First-principles data

1. InB3N2P2 in Pmm2, +3% equibiaxial strain in (010), other strain components zero: rev-vdW-DF2 E_onset (α = 10 μm⁻¹) 0.937 eV, R(589 nm) 35.40 %, n(589 nm) 3.022, optical constant k at λ = 589 nm 1.592, n(193 nm) 3.096, optical constant k at λ = 193 nm 2.225
2. PbBi2HfO6 in R3: DD-RSH-CAM E_onset (α = 10 μm⁻¹) 4.206 eV, R(589 nm) 16.59 %, n(589 nm) 2.374, optical constant k at λ = 589 nm 0.000, n(193 nm) 2.864, optical constant k at λ = 193 nm 1.444
3. ordered Cd0.75Hg0.25S in R3m, +2% equibiaxial strain in (11-20): DFT-r2SCAN E_onset (α = 10 μm⁻¹) 2.558 eV, R(589 nm) 20.08 %, n(589 nm) 2.585, optical constant k at λ = 589 nm 0.294, n(193 nm) 2.200, optical constant k at λ = 193 nm 1.687
4. GeCO4 in I-4: GW (G0W0@HSE06) E_onset (α = 10 μm⁻¹) 9.425 eV, R(589 nm) 5.367 %, n(589 nm) 1.603, optical constant k at λ = 589 nm 0.000, n(193 nm) 1.715, optical constant k at λ = 193 nm 0.000
5. AuAlSnSe4 in C2, I-4-ordered: B1WC E_onset (α = 10 μm⁻¹) 1.973 eV, R(589 nm) 35.04 %, n(589 nm) 3.733, optical constant k at λ = 589 nm 0.764, n(193 nm) 2.316, optical constant k at λ = 193 nm 2.014
6. Li3NbO4 in I-43m: DD-RSH-CAM E_onset (α = 10 μm⁻¹) 7.448 eV, R(589 nm) 9.324 %, n(589 nm) 1.879, optical constant k at λ = 589 nm 0.000, n(193 nm) 2.240, optical constant k at λ = 193 nm 0.000
7. CdTiSi2O7 in C2: v2-sregTM E_onset (α = 10 μm⁻¹) 3.422 eV, R(589 nm) 12.98 %, n(589 nm) 2.127, optical constant k at λ = 589 nm 0.000, n(193 nm) 1.980, optical constant k at λ = 193 nm 0.617
8. CsMgIrCl6 in P312: SCAN+rVV10 E_onset (α = 10 μm⁻¹) 4.533 eV, R(589 nm) 9.446 %, n(589 nm) 1.887, optical constant k at λ = 589 nm 0.000, n(193 nm) 2.486, optical constant k at λ = 193 nm 0.870
9. SrAl2O4 in P2_1, -1.5% equibiaxial strain in (010): revM11 E_onset (α = 10 μm⁻¹) 12.52 eV, R(589 nm) 3.582 %, n(589 nm) 1.467, optical constant k at λ = 589 nm 0.000, n(193 nm) 1.513, optical constant k at λ = 193 nm 0.000; vs experiment: unstrained SrAl2O4 (P21): refractive index 1.663 (at 589 nm, greatest principal value)
10. SrGeP2O8 in C2/m: vdW-DF2 E_onset (α = 10 μm⁻¹) 4.488 eV, R(589 nm) 8.223 %, n(589 nm) 1.804, optical constant k at λ = 589 nm 0.000, n(193 nm) 1.840, optical constant k at λ = 193 nm 0.207
11. cubic LaAlO3 in Pm-3m: PBEsol+D3 E_onset (α = 10 μm⁻¹) 4.694 eV, R(589 nm) 14.98 %, n(589 nm) 2.263, optical constant k at λ = 589 nm 0.000, n(193 nm) 2.485, optical constant k at λ = 193 nm 0.570; vs experiment: LaAlO3 (R-3c): refractive index 2 (at 1240 nm, spectroscopic ellipsometry)
12. YScAl2N4 in I-4m2: DFT-HSE06 E_onset (α = 10 μm⁻¹) 3.760 eV, R(589 nm) 19.67 %, n(589 nm) 2.594, optical constant k at λ = 589 nm 0.001, n(193 nm) 2.616, optical constant k at λ = 193 nm 1.049
13. Ti3Pd3GeSi2 in Imm2: TPSS E_onset (α = 10 μm⁻¹) 1.486 eV, R(589 nm) 63.23 %, n(589 nm) 4.513, optical constant k at λ = 589 nm 4.325, n(193 nm) 1.056, optical constant k at λ = 193 nm 2.525
14. CaBi2HfO6 in R3, under 8 GPa pressure: DFT-r2SCAN E_onset (α = 10 μm⁻¹) 3.635 eV, R(589 nm) 17.70 %, n(589 nm) 2.452, optical constant k at λ = 589 nm 0.000, n(193 nm) 2.358, optical constant k at λ = 193 nm 1.575
15. RbLiGeF6 in P312: PBEsol0 E_onset (α = 10 μm⁻¹) 10.09 eV, R(589 nm) 2.105 %, n(589 nm) 1.339, optical constant k at λ = 589 nm 0.000, n(193 nm) 1.385, optical constant k at λ = 193 nm 0.000
16. ordered Mg0.8Zn0.2Se in R-3m: DFT-HSE06 E_onset (α = 10 μm⁻¹) 3.741 eV, R(589 nm) 20.62 %, n(589 nm) 2.664, optical constant k at λ = 589 nm 0.000, n(193 nm) 2.631, optical constant k at λ = 193 nm 2.583